{"formula": "Mn6ZnSnN2", "sg": "P4/mmm", "xc": "PBEsol+DMFT", "maximum PM-phase persistent d-shell moment [μ_B]": 3.109, "largest instantaneous d-electron local moment [μ_B]": 3.374}
{"formula": "MgInGaSiO₆", "sg": "R3, #146", "xc": "AM05", "calculated minimum direct band gap [eV]": 3.140}
{"formula": "Bi₄Ge₃O₁₂", "sg": "I4/mmm, #139", "xc": "rev-vdW-DF2", "mean atomic volume [A^3/atom]": 12.1, "observed": "Bi4Ge3O12 (I-43d): volume = 15.22 Å³/atom (diffraction)"}
{"formula": "ThCu2P2", "sg": "P-3m1", "xc": "TM", "ΔEf [eV/atom]": -0.76}